First-principles data

Formula  Symmetry  System  measured  Theory  Remark  Result
NbW2Si6  C2/m, No. 12  -  -  DFT-PBE  -  V/N 14 Å³ per atom
CsO3Cl  Pnma, No. 62  under biaxial strain of +1.2% in the (001) plane  -  DFT-PBEsol  -  directionally averaged hole effective mass (harmonic mean) 4.728 m_0; E_strained − E_unstrained -0.012 meV per atom; avg. in-plane stress (+ = tension) 0.127 GPa
FeSrOS  Pmmm, No. 47  -  -  DFT-PBE  -  V/N 19 Å³ per atom
AlInO3  Cm, No. 8  under biaxial strain of -0.8% in the (010) plane  -  HSE06@PBE  -  calculated VBM–CBM gap 3.7 eV
zinc-blende aluminum phosphide  F-43m, No. 216  under biaxial strain of +1% in the (001) plane  unstrained AlP (zincblende, F-43m): band gap = 2.41 eV (298 K, indirect)  GW (G0W0@PBE)  -  calculated VBM–CBM gap 2.2 eV
Ga2NAs  P-4m2, No. 115  [001], [110] shear strain component = +2.25%  -  PBE+D4  -  E_strained − E_unstrained 1.352 meV per atom; τ 1.400 GPa
rutile chromium dioxide  P42/mnm, No. 136  -  volume = 9.50 Å³/atom (diffraction)  PET-OMat-S (machine-learned potential)  -  V/N 10 Å³ per atom
CuSn  P4/nmm, No. 129  -  -  DFT-PBEsol  without LO-TO splitting  top zone-centre optical mode 181 cm⁻¹